Mg2MnPI3 (Pmm2); a learned potential, on a structure that the potential relaxed and DFT didn't; volume by a learned potential, on a structure that it relaxed and DFT didn't 32.36 Å³ per atom; formation energy by a learned potential, on a structure that it relaxed and DFT didn't -0.940 eV per atom; energy above rivals by a learned potential, on a structure that it relaxed and DFT didn't 106 meV per atom
Ti2P3 (Pnma); a learned potential, on a structure that the potential relaxed and DFT didn't; volume by a learned potential, on a structure that it relaxed and DFT didn't 14.93 Å³ per atom; formation energy by a learned potential, on a structure that it relaxed and DFT didn't -0.771 eV per atom; energy above rivals by a learned potential, on a structure that it relaxed and DFT didn't 225 meV per atom
CsKFePO5 (P21/m); a learned potential, on a structure that the potential relaxed and DFT didn't; volume by a learned potential, on a structure that it relaxed and DFT didn't 18.74 Å³ per atom; formation energy by a learned potential, on a structure that it relaxed and DFT didn't -2.296 eV per atom; energy above rivals by a learned potential, on a structure that it relaxed and DFT didn't 27 meV per atom
TlPdSb2O8 (Cmmm); a learned potential, on a structure that the potential relaxed and DFT didn't; volume by a learned potential, on a structure that it relaxed and DFT didn't 12.19 Å³ per atom; formation energy by a learned potential, on a structure that it relaxed and DFT didn't -1.154 eV per atom; energy above rivals by a learned potential, on a structure that it relaxed and DFT didn't 51 meV per atom
Sc2Pb (P63/mmc); a learned potential, on a structure that the potential relaxed and DFT didn't; volume by a learned potential, on a structure that it relaxed and DFT didn't 22.90 Å³ per atom; formation energy by a learned potential, on a structure that it relaxed and DFT didn't -0.425 eV per atom; energy above rivals by a learned potential, on a structure that it relaxed and DFT didn't 95 meV per atom
Li4SbO5 (P-1); a learned potential, on a structure that the potential relaxed and DFT didn't; volume by a learned potential, on a structure that it relaxed and DFT didn't 9.42 Å³ per atom; formation energy by a learned potential, on a structure that it relaxed and DFT didn't -1.977 eV per atom; energy above rivals by a learned potential, on a structure that it relaxed and DFT didn't 54 meV per atom
Tb11IrGa3 (Fm-3m); a learned potential, on a structure that the potential relaxed and DFT didn't; volume by a learned potential, on a structure that it relaxed and DFT didn't 26.13 Å³ per atom; formation energy by a learned potential, on a structure that it relaxed and DFT didn't -0.379 eV per atom; energy above rivals by a learned potential, on a structure that it relaxed and DFT didn't 76 meV per atom
Mn2H3 (Pm-3m); a learned potential, on a structure that the potential relaxed and DFT didn't; volume by a learned potential, on a structure that it relaxed and DFT didn't 7.14 Å³ per atom; formation energy by a learned potential, on a structure that it relaxed and DFT didn't 0.110 eV per atom; energy above rivals by a learned potential, on a structure that it relaxed and DFT didn't 130 meV per atom
La3CoO6 (Cm); a learned potential, on a structure that the potential relaxed and DFT didn't; volume by a learned potential, on a structure that it relaxed and DFT didn't 14.78 Å³ per atom; formation energy by a learned potential, on a structure that it relaxed and DFT didn't -3.037 eV per atom; energy above rivals by a learned potential, on a structure that it relaxed and DFT didn't 131 meV per atom
MgTiTe2 (P-3m1); a learned potential, on a structure that the potential relaxed and DFT didn't; volume by a learned potential, on a structure that it relaxed and DFT didn't 24.41 Å³ per atom; formation energy by a learned potential, on a structure that it relaxed and DFT didn't -0.805 eV per atom; energy above rivals by a learned potential, on a structure that it relaxed and DFT didn't 126 meV per atom
SeI2O6 (C2/c); a learned potential, on a structure that the potential relaxed and DFT didn't; volume by a learned potential, on a structure that it relaxed and DFT didn't 16.48 Å³ per atom; formation energy by a learned potential, on a structure that it relaxed and DFT didn't -0.388 eV per atom; energy above rivals by a learned potential, on a structure that it relaxed and DFT didn't 38 meV per atom
Na7Mn2Cl8F3 (R-3m); a learned potential, on a structure that the potential relaxed and DFT didn't; volume by a learned potential, on a structure that it relaxed and DFT didn't 20.12 Å³ per atom; formation energy by a learned potential, on a structure that it relaxed and DFT didn't -2.234 eV per atom; energy above rivals by a learned potential, on a structure that it relaxed and DFT didn't 60 meV per atom
Li4GeO4 (I-4); a learned potential, on a structure that the potential relaxed and DFT didn't; volume by a learned potential, on a structure that it relaxed and DFT didn't 11.98 Å³ per atom; formation energy by a learned potential, on a structure that it relaxed and DFT didn't -2.201 eV per atom; energy above rivals by a learned potential, on a structure that it relaxed and DFT didn't 82 meV per atom [experiment: Li4GeO4 (Cmcm): volume 9.60 Å³/atom (diffraction)]
NaB2AsO6 (R-3); a learned potential, on a structure that the potential relaxed and DFT didn't; volume by a learned potential, on a structure that it relaxed and DFT didn't 9.54 Å³ per atom; formation energy by a learned potential, on a structure that it relaxed and DFT didn't -2.211 eV per atom; energy above rivals by a learned potential, on a structure that it relaxed and DFT didn't 34 meV per atom
Li3BiF6 (P6_3/m); a learned potential, on a structure that the potential relaxed and DFT didn't; volume by a learned potential, on a structure that it relaxed and DFT didn't 11.88 Å³ per atom; formation energy by a learned potential, on a structure that it relaxed and DFT didn't -2.806 eV per atom; energy above rivals by a learned potential, on a structure that it relaxed and DFT didn't 76 meV per atom
Na4GeO4 (I-4); a learned potential, on a structure that the potential relaxed and DFT didn't; volume by a learned potential, on a structure that it relaxed and DFT didn't 17.43 Å³ per atom; formation energy by a learned potential, on a structure that it relaxed and DFT didn't -1.854 eV per atom; energy above rivals by a learned potential, on a structure that it relaxed and DFT didn't 125 meV per atom